Calculated properties

- Co2P2O7 (cobalt pyrophosphate) in C2/m: r2SCANh mean atomic volume 10.7 Å3/atom [measured: volume = 11.36 Å³/atom (298 K, diffraction)]
- Sc2CuGa3 in P3m1: r²SCAN electronic density of states near the Fermi level (within about 0.2 eV) 0.198 states/eV per atom, free-carrier plasma energy averaged over all directions 2.411 eV, unscreened plasma energy in the basal plane 2.738 eV, Drude plasma energy ħω_p along the c axis 1.562 eV, ρ × λ (directional average) 41.69 10⁻¹⁶ Ω m², ρλ perpendicular to the c-axis 32.79 10⁻¹⁶ Ω m²
- Ga2SiTe in I-42d: PBEsol+D3 (remark: doubtful) conduction-band effective mass 0.16 m0
- TiCo4Cu3 in I4/mmm: r²SCAN (remark: doubtful) elastic tensor component C13 126.9 GPa, elastic tensor component C33 230.3 GPa, elastic tensor component C44 112.8 GPa, maximum site-projected spin moment 1.705 μ_B, Hill-averaged Poisson ratio 0.313, speed of sound (longitudinal, polycrystalline) 5.670 km/s
- CdHgZn2S4 in R3m: PET-MAD-S 1.6+D3(BJ) (machine-learned potential) mean atomic volume 22.2 Å3/atom
- RbKAuAs in Ama2: PET-OMAD-S (machine-learned potential) (remark: without LO-TO splitting) highest Γ-point phonon frequency 209 cm⁻¹
- CuC2N3 (copper(I) dicyanamide) in Cmcm, -2% biaxial strain in the (001) plane: rVV10 (remark: without LO-TO splitting) highest Γ-point phonon frequency 2328 cm⁻¹ [measured: unstrained CuC2N3 (Cmcm): highest zone-centre phonon = 2294 cm⁻¹ (powder, Raman and infrared spectroscopy)]
- Sn6SSe3Te2 in Pmm2: r²SCAN calculated VBM–CBM gap 0.00 eV
- Heusler NbNi2Ga: PBEsol+DMFT highest long-lived on-site d-electron moment in the paramagnetic (PM) phase 0.068 μ_B, largest instantaneous d-shell magnetic moment 1.718 μ_B, quasiparticle mass enhancement factor m*/m_b 1.275
- MAX-phase V2CGe, at 9 GPa: LDA electronic density of states near the Fermi level (within about 0.2 eV) 0.605 states/eV per atom
- FePd5 in P-62m: SevenNet-l3i5 (machine-learned potential) Hill-averaged shear modulus G_H 45.96 GPa, Young's modulus E in the Hill approximation 126.4 GPa, elastic tensor component C11 249.2 GPa, elastic tensor component C12 149.5 GPa, elastic tensor component C13 108.3 GPa, elastic tensor component C33 286.1 GPa
- Ba2ZrNbO6 in Fm-3m: HSE06 calculated VBM–CBM gap 0.00 eV
- La3AuGa2 in P4/mmm, -2.25% biaxial strain in the (001) plane: r2SCAN+rVV10 electronic density of states near the Fermi level (within about 0.2 eV) 0.804 states/eV per atom, strain energy per atom 3.463 meV per atom, average of the two in-plane principal stresses (tension taken as positive) -1.082 GPa
- Al3NAs2 in Imm2: optB88-vdW mean atomic volume 18.6 Å3/atom
- As2GaN3 in P3m1: r2SCAN+SOC calculated lowest direct bandgap 0.473 eV
- LaScOs in P4/nmm: r²SCAN (remark: doubtful: two programs disagree under PBEsol) average distance from each atom to its closest neighbor 2.649 angstrom, length of lattice vector c 6.671 angstrom